Pt2AgCu (P4mm, #99)
functional: EAM (force field)
isotropic shear modulus μ (Hill approximation): 56.75 GPa
VRH Young's modulus: 153.3 GPa
elastic constant C11: 280.2 GPa
elastic constant C12: 120.3 GPa
elastic constant C13: 144.7 GPa
elastic constant C33: 187.0 GPa

Co3Al2Ge2 (Immm, #71), (100) biaxial strain, ε = +1%
functional: CHGNet 0.3.0 (machine-learned potential)
remark: without LO-TO splitting
highest optical phonon frequency at Γ: 263 1/cm

Ca5Mg (P-62m)
functional: PBEsol
Drude plasma energy ħω_p averaged over directions: 1.567 eV
unscreened plasma energy in the basal plane: 1.706 eV
bare c-axis plasma frequency ω_p,c: 1.242 eV
ρ_0λ averaged over transport directions: 57.40 10⁻¹⁶ Ω m²
ρλ perpendicular to the c-axis: 51.80 10⁻¹⁶ Ω m²
ρ_0λ along c: 73.23 10⁻¹⁶ Ω m²

RhCu3 (Pmmm)
functional: PBEsol
remark: without LO-TO splitting
highest optical phonon frequency at Γ: 256 1/cm

HgCd5S2Te4 (P3m1, #156)
functional: PBEsol
elastic constant C44: 11.61 GPa
Poisson's ratio (Hill): 0.363
longitudinal sound velocity v_l (polycrystalline): 3.251 km/s
shear sound speed (polycrystalline): 1.508 km/s
θ_D from the mean sound velocity: 161.1 K

SiGe3 (R3m, #160), (0001) biaxial strain, ε = -1.5%
functional: MACE-MPA-0 (machine-learned potential)
strain-induced change in total energy: 5.498 meV atom⁻¹
average in-plane stress (tensile positive): -2.682 GPa

Sb2S2Se (R-3m, #166), (0001) biaxial strain, ε = -2.25%
functional: LDA (VWN)
calculated minimum vertical band gap: 0.592 eV
lab value: Sb2S2Se (alloy, Pnma): band gap 1.42 eV (film, optical transmission)

Hf5Mo (Cmmm)
functional: HSE06
remark: without LO-TO splitting
highest optical phonon frequency at Γ: 204 1/cm

Pb4Se2STe (Pm, #6)
functional: r²SCAN
remark: doubtful: it relaxed to a cell whose proportions differ from the given one's by over 8%; without LO-TO splitting
highest optical phonon frequency at Γ: 198 1/cm

KInSe2 (I-4m2), on the lattice of KInS2
functional: HSE06
calculated band-gap energy: 2.18 eV
lab value: KInSe2 (C2/c): optical gap 2.71 eV (at an unstated temperature, from a Tauc plot of absorption, on a film)

TaW2MoAs4 (Amm2)
functional: LDA
DOS near E_F (about ±0.2 eV): 0.410 states/eV per atom

Sc6As3TeSe2 (C2/m, #12)
functional: r²SCAN
ΔE_f: -1.69 eV atom⁻¹

TaNb5N3 (Cm)
functional: PET-OMat-S (machine-learned potential)
lowest zone-centre optic mode frequency (negative when imaginary): 117.6 1/cm

TiMn2Si (Fm-3m)
functional: r²SCAN
remark: doubtful
ΔE_f: -0.41 eV atom⁻¹

InAlPAs (P3m1, #156), pressure: 2 GPa
functional: r²SCAN
cell length a: 4.048 Å
lattice constant c: 6.659 Å
density ρ: 4.353 g cm⁻³
mean nearest-neighbour distance: 2.418 Å
shortest Al nearest-neighbour distance: 2.349 Å
first-shell Al bond distance (max.): 2.463 Å

MgHfPtZn (F-43m), -1.5% biaxial strain in the (001) plane
functional: TM
average volume per atom: 16.4 Å3/atom